GFN1-xTB (tight binding) gives Sn2SiGe2 (R3m) (+1.2% biaxial strain in the (0001) plane) a volume per atom of 28 Å³/atom. DFT-HSE06 predicts that TaSiAs (P3112) has a volume per atom of 15 Å³/atom. Experimentally, TaSiAs (P4/nmm) has a volume of 16.03 Å³/atom (diffraction). PET-OMAD-S (machine-learned potential) gives Mg3Pb4S3Se4 (R3m) a volume per atom of 24 Å³/atom. AM05 predicts that Ru4Ti3 (I4/mmm, no. 139) has a volume per atom of 14 Å³/atom. PET-OMat-S (machine-learned potential) gives Fe5Hf (F-43m, no. 216) a volume per atom of 13 Å³/atom. HSE03 gives Al3Ni2Pt (P3m1, no. 156) a volume per atom of 13 Å³/atom. r2SCAN+D3(BJ) gives C6FI2N3O6 (C2, no. 5) (P = 1 GPa) a volume per atom of 15 Å³/atom. MS2 gives AgBiTe2 (P4/mmm, no. 123) a volume per atom of 29 Å³/atom. Measurements on AgBiTe2 (P-3m1) find a volume of 29.89 Å³/atom (diffraction). DFT-r2SCAN gives Zr2FeSi3 (P63/mmc) a volume per atom of 15 Å³/atom. DFT-PBEsol gives ordered Ta0.5Nb0.5N (Cm, no. 8) a volume per atom of 13 Å³/atom. DFT-r2SCAN gives WMoN2 (R-3m) a volume per atom of 10 Å³/atom. GAM predicts that Sc2InN (R-3m) has a volume per atom of 18 Å³/atom. DFT-HSE06 predicts that NiGe (C2/m) has a volume per atom of 13 Å³/atom. Experiment gives NiGe (Pnma) a volume of 13.40 Å³/atom (diffraction). r2SCAN+D3(BJ) predicts that ZrSn3Se8 (P-3m1) has a volume per atom of 26 Å³/atom. rev-vdW-DF2 predicts that BiSbSe4 (P-1) has a volume per atom of 29 Å³/atom. r2SCAN+D4+SOC gives ordered Cd0.5Hg0.5S0.25Te0.75 (P3m1, no. 156) (+1% (0001) biaxial strain) a volume per atom of 33 Å³/atom. MACE-MPA-0+D3(BJ) (machine-learned potential) predicts that HfS8SiTiZr (I-4, no. 82) has a volume per atom of 19 Å³/atom. r2SCAN+rVV10 gives rock-salt CaO (Fm-3m, no. 225) a volume per atom of 14 Å³/atom. When CaO (Fm-3m) is measured, the volume is 13.97 Å³/atom (293 K, diffraction). PET-MAD-S 1.6+D3(BJ) (machine-learned potential) gives Mo2O8Zr (C2/m, no. 12) (uniaxially strained by +1.6% along [001]) a volume per atom of 15 Å³/atom. As measured, unstrained Mo2O8Zr (C2/c) has a volume of 13.00 Å³/atom (diffraction). r2SCAN+rVV10 predicts that C6H18F2N2Pd (C2/m, no. 12) has a volume per atom of 7 Å³/atom. DFT-r2SCAN gives CuF6Hf (R-3, no. 148) a volume per atom of 14 Å³/atom. DFT-r2SCAN predicts that CuInS3Sn (Ama2, no. 40) has a volume per atom of 21 Å³/atom. DFT-r2SCAN predicts that NTi8 (P42/mnm, no. 136) has a volume per atom of 16 Å³/atom. DFT-r2SCAN predicts that Be3CdS3Se (Pmm2, no. 25) has a volume per atom of 18 Å³/atom. PET-MAD-S 1.6 (machine-learned potential) predicts that CrVO4-type InO4V (+2% (001) biaxial strain) has a volume per atom of 14 Å³/atom. Experimentally, unstrained InO4V (Cmcm) has a volume of 13.53 Å³/atom (diffraction). DFT-HSE06 predicts that ordered TaMo0.5W0.5SiC3 (Cm, no. 8) (+1.2% (001) biaxial strain) has a volume per atom of 12 Å³/atom. r2SCAN+SOC gives A15 SnV3 (Pm-3n, no. 223) (uniaxially strained by -1.2% along [111]) a volume per atom of 15 Å³/atom. As measured, unstrained SnV3 (Pm-3n) has a volume of 14.99 Å³/atom (diffraction). AM05 predicts that SnTi3 (Pm-3m, no. 221) has a volume per atom of 17 Å³/atom. GFN1-xTB (tight binding) predicts that Mo2S8Ti (P-3m1, no. 164) (P = 3 GPa) (remark: doubtful: it relaxed to a cell whose proportions differ from the given one's by over 8%) has a volume per atom of 20 Å³/atom. r2SCAN+D3(BJ) predicts that C16H11BrO (P21/c, no. 14) has a volume per atom of 10 Å³/atom. In experiments on it, the volume is 10.64 Å³/atom (153 K, diffraction). DFT-r2SCAN gives CoGeRh2 (I4/mmm, no. 139) (remark: doubtful: it relaxed to a cell whose proportions differ from the given one's by over 8%) a volume per atom of 13 Å³/atom. DFT-r2SCAN gives AsRuTe (P21, no. 4) a volume per atom of 20 Å³/atom.